Q: What does HSE06 hybrid DFT give for Rb4CuCdSnAs (Pmma)?
A: The calculated bandgap energy is 0.75 eV.

Q: What does HSE06 hybrid DFT give for Pr₆K₈Se₃S₁₂ (P2) (remark: 4f levels left out)?
A: The calculated bandgap energy is 1.64 eV.

Q: What does TASK give for CdHgP₄ (Pc)?
A: The calculated bandgap energy is 2.06 eV.

Task: estimate the vdW-DF3-opt2 result for Re₂BeO₈ (P-3m1).
Answer: calculated bandgap energy 3.64 eV

Task: estimate the HSE06 hybrid DFT result for Nb₄MgSe₈ (F-43m).
Answer: calculated bandgap energy 0.74 eV

Task: estimate the GGA-PBEsol result for ZrRhSi (P-62m).
Answer: calculated bandgap energy 0.00 eV
Measurements on ZrRhSi (Co2P type, Pnma) find a band gap of 0 eV (a metal, no gap).

Q: What does r2SCAN+rVV10 give for Pb₇Sb₂F₂₀ (C2/m)?
A: The calculated bandgap energy is 4.82 eV.

Q: What does r2SCANh give for Na2W2O7 (C2)?
A: The calculated bandgap energy is 4.01 eV.

Task: estimate the HSE06 hybrid DFT result for AlGaO₃ (R-3).
Answer: calculated bandgap energy 6.04 eV
As measured, AlGaO3 (alloy, R-3c) has a band gap of 6.45 eV (film, XPS energy-loss onset).

Task: estimate the G0W0 with spin-orbit coupling result for BaGe₂Te₅ (P1).
Answer: calculated bandgap energy 0.94 eV

Task: estimate the optB86b-vdW result for Au₂BiBaTe₂ (P-3m1).
Answer: calculated bandgap energy 0.00 eV

Task: estimate the HSE06 hybrid DFT result for KSiH₃ (P2₁/m).
Answer: calculated bandgap energy 2.75 eV

Q: What does r2SCAN meta-GGA give for Fe₂BiGdO₆ (R3)?
A: The calculated bandgap energy is 1.75 eV.
In the lab, Fe2BiGdO6 (alloy, Pnma) shows a band gap of 1.8 eV (UV-vis absorption).

Task: estimate the HSE06 hybrid DFT result for Ir₃RhS₆ (P-1).
Answer: calculated bandgap energy 1.49 eV

Task: estimate the DD-RSH-CAM with spin-orbit coupling result for LaOBr (P4/nmm).
Answer: calculated bandgap energy 6.24 eV
Experiment gives LaOBr (P4/nmm) an optical gap of 5.35 eV (powder, diffuse reflectance edge).

Task: estimate the HSE06 hybrid DFT result for GaSCl (Pbca).
Answer: calculated bandgap energy 4.66 eV

Q: What does r2SCAN meta-GGA give for BeCr₂SiB₂ (Amm2)?
A: The calculated bandgap energy is 0.00 eV.

Task: estimate the r2SCAN meta-GGA result for MnCr₂C₃ (P-62m) (treated as non-magnetic).
Answer: calculated bandgap energy 0.00 eV

Q: What does HSE06 hybrid DFT give for YBi3Ge3Se9S3 (R3c)?
A: The calculated bandgap energy is 1.82 eV.

Task: estimate the r2SCAN meta-GGA result for CuB3SeS3 (C2/m).
Answer: calculated bandgap energy 1.60 eV

Task: estimate the r2SCAN meta-GGA result for La3Ga5O12 (Ia-3d).
Answer: calculated bandgap energy 3.66 eV

Q: What does HSE06+D3 give for hexagonal ZnTe (P6₃mc)?
A: The calculated bandgap energy is 2.45 eV.
In experiments on ZnTe (P63mc), the band gap is 2.3 eV (nanostructure, micro-photoluminescence of single nanowires at room temperature).

Task: estimate the r2SCAN meta-GGA result for VAlO₄ (P-1).
Answer: calculated bandgap energy 3.49 eV

Q: What does HSE06 hybrid DFT give for Ag₂BaGeS₄ (I-42m)?
A: The calculated bandgap energy is 1.70 eV.
As measured, Ag2BaGeS4 (I-42m) has a band gap of 2.12 eV (tetragonal).